hybrid DFT (HSE06) run on Pd2Pt3Fe4(100) slab (C2/m, No. 12), film thickness 8.0 Å (remark: doubtful: it includes the strain energy of another functional's geometry) finished: surface energy γ = 1.8 J/m2
HISS run on tetragonal scheelite bismuth vanadium tetraoxide(101) slab, film thickness 14.0 Å finished: calculated electronic band gap = 4.1 eV
DFT (r2SCAN) run on Sc2BiSbS4 (C2) finished: compression modulus = 64 GPa
hybrid DFT (HSE06) run on Ni2MoTi3(110) slab (P4/mmm, No. 123), film thickness 4.4 Å (remark: doubtful: it includes the strain energy of another functional's geometry) finished: surface energy γ = 2.1 J/m2
DFT (r2SCAN) run on CoMnO4 (Imma, No. 74) finished: cell parameter a = 5.575 angstrom, lattice constant b = 5.715 angstrom, lattice parameter c = 7.871 angstrom
BEEF-vdW run on Nb4TaSe2S2(001) slab (C2/m, No. 12), film thickness 20.8 Å (remark: doubtful: it includes the strain energy of another functional's geometry) finished: surface energy γ = 0.7 J/m2
DFT (PBEsol) run on InNb4C2P (P-6m2, No. 187) finished: ΔE_f = -0.7 eV atom⁻¹
rev-vdW-DF2 run on InZn2Au2(100) slab (P4/mbm, No. 127), film thickness 7.8 Å (remark: doubtful: it includes the strain energy of another functional's geometry) finished: surface energy γ = 0.9 J/m2
DFT (r2SCAN) run on TiZrHf4N6 (P3, No. 143), neutral N_{i}, 36-atom simulation cell finished: mean density of states in a window of roughly ±0.4 eV centred on E_F = 0.249 states/eV per atom
r2SCAN+rVV10+SOC run on Cu2HgSnTe4 (I-42m), Mo substituting for Cu, 1 in 8 (remark: doubtful: it includes the strain energy of another functional's geometry) finished: energy of substitution = 2.5 eV
BLYP run on Ni6CoHf2(001) slab (C2/m, No. 12), film thickness 17.8 Å finished: workfunction = 4.1 eV
mBEEF run on ZrHfN(11-20) slab (P3m1, No. 156), film thickness 14.5 Å finished: mean density of states in a window of roughly ±0.2 eV centred on E_F = 0.684 states/eV per atom
optB88-vdW run on alpha-iron disilicide(001) slab, film thickness 20.4 Å finished: workfunction = 5.8 eV; vs experiment: FeSi2 (Cmce): work function = 4.7 eV (film, ultraviolet photoelectron spectroscopy)
MACE-MPA-0 (machine-learned potential) run on NaCl-type thulium monoarsenide finished: volume = 24 Å³ per atom; vs experiment: volume = 23.28 Å³/atom (diffraction)
EV93 run on Ga3In3Sc2N8 (P3m1, No. 156) finished: calculated max. energy gap near E_F = 0.893 eV, calculated HOMO-LUMO gap = 0.893 eV
DFT (r2SCAN) run on Sn6Pt5Mg4 (Cm, No. 8), neutral Va_{Pt} (site 1 of 5), 45-atom simulation cell finished: mean density of states in a window of roughly ±0.4 eV centred on E_F = 0.370 states/eV per atom
DFT (r2SCAN) run on Ti6VSb2 (P-62m), neutral N interstitial, 27-atom cell finished: maximum host-atom displacement = 0.415 angstrom
DFT (r2SCAN) run on SnCu2MgTe4 (I-42m, No. 121), Ga_{Sn}, on 1 of 4 sublattice sites finished: cell parameter a = 6.186 angstrom, lattice parameter c = 12.35 angstrom, average distance from the impurity site to the 4 nearest atoms = 2.648 angstrom, per-atom volume change ΔV/V_0 = -1.512 %
BEEF-vdW run on Rb2CaZn2Se4 (C2/m), (010) surface, 8.2 Å film finished: calculated lowest direct band-gap energy E_dir = 1.065 eV
MACE-MPA-0 (machine-learned potential) run on CuRh5 (C2/m, No. 12) finished: volume = 14 Å³ per atom
SevenNet-l3i5 (machine-learned potential) run on Al5NiRh6(010) slab (Cmmm, No. 65), film thickness 12.6 Å finished: surface energy γ = 1.8 J/m2
DFT (PBEsol) run on Mn2IrCo2PtGa2 (P-4m2), neutral Ir-on-Co antisite (site 2 of 2), 32-atom cell finished: mean density of states in a window of roughly ±0.4 eV centred on E_F = 0.420 states/eV per atom, spin polarisation of the electronic states near the Fermi level = 61.40 %, cell spin magnetic moment = 36.15 Bohr magnetons, maximum local spin moment = 3.238 Bohr magnetons
PET-OMat-S (machine-learned potential) run on La5YC3Se3 (Cm) (remark: doubtful: the cell and its end members may not have kept one structure) finished: energy of mixing ΔE_mix (reference states: Y2CSe and La2CSe, both in space group R-3m) = 11.62 meV per atom
r2SCAN+rVV10 run on CoCaSi(100) slab (P4/nmm, No. 129), film thickness 17.4 Å finished: workfunction = 3.4 eV